Calculated properties

Compound, Space group, Case, measured, Theory, Remark, Result
Sc₂TiGeC, P4/mmm, -, -, DFT-PBEsol, -, bulk modulus 127 GPa
Sr₃SSe₂, P3̄m1, uniaxial strain ε = +0.5% along [11̄00], -, HISS, -, lowest optical phonon at the zone centre (negative if imaginary) 79.54 cm⁻¹
BeZn₅Te₆, P3m1, -, -, DFT-r2SCAN, -, lowest optical phonon at the zone centre (negative if imaginary) 28.41 cm⁻¹; mean electronic relative permittivity 7.585; long-wavelength refractive index (mean over directions) 2.754
ordered Na₀.₅Li₀.₅GaSe₂, I4̄, -, -, DFT-PBEsol, without LO-TO splitting, highest zone-center phonon 273 cm-1
W₃GeO₈, Immm, -, -, PET-OMAD-S (machine-learned potential), -, volume 10.7 Å³/atom
ordered Ba₀.₅Sr₀.₅PdGaSn₂, Amm2, -, -, DFT-PBEsol, -, density of states within about 0.2 eV of the Fermi level 0.356 states/eV per atom; shear modulus (Hill average) 27.77 GPa; Young's modulus (Hill average) 72.96 GPa; Poisson's ratio (Hill average) 0.314; longitudinal speed of sound in a polycrystal 3.759 km/s; transverse speed of sound in a polycrystal 1.958 km/s
Ti2TaPd, P4/mmm, -, -, DFT-PBEsol, -, formation energy -0.34 eV/atom
TaCo2Ga, Fm-3m, -1.2% biaxial strain in the (001) plane, unstrained TaCo2Ga (Fm-3m): volume = 12.99 Å³/atom (diffraction), PET-OMat-S (machine-learned potential), -, volume 13.1 Å³/atom
Sr₂AgGa, P4/mmm, -, -, MACE-MPA-0 (machine-learned potential), -, lowest optical phonon at the zone centre (negative if imaginary) 49.13 cm⁻¹
VNbMo6, Amm2, -, -, DFT-PBEsol, -, elastic Debye temperature 466.6 K
Sn₂TeS₂, C2/m, -, -, DFT-HSE06, -, density of states within about 0.4 eV of the Fermi level 0.383 states/eV per atom
LiY₂C₃O₉F, P6̄m2, -, -, HSE06+BSE, -, binding energy of the lowest direct exciton 2.068 eV; refractive index at 589 nm with excitons 1.816
Ar, P6₃/mmc, at p = 3 GPa, Ar (Fm-3m) at ambient pressure: band gap = 14.16 eV (limit of the j=3/2 exciton series), r2SCAN+D3(BJ), -, calculated smallest direct gap 10.06 eV
D019 WCo₃, -, "(101̄0) in-plane biaxial strain of +3%, no out-of-plane cell relaxation", -, DFT-PBEsol, -, "density of states within about 0.2 eV of the Fermi level 0.737 states/eV per atom; spin polarisation near the Fermi level -9.13 %; largest spin moment on one atom 0.399 μB; energy relative to the unstrained cell 41.61 meV/atom; mean in-plane stress, positive in tension 18.71 GPa"
Ba₅Sb₂P₂, Cc, -, -, DFT-r2SCAN, doubtful, mean electronic relative permittivity 8.805; long-wavelength refractive index (mean over directions) 2.967
SnZrICl5, P1, -, -, DFT-r2SCAN, doubtful: this method may have relaxed the cell to another structure than the given one, hole mass (harmonic mean over directions) 1.387 m_e; highest zone-centre vibration of the computed cell 350.8 cm⁻¹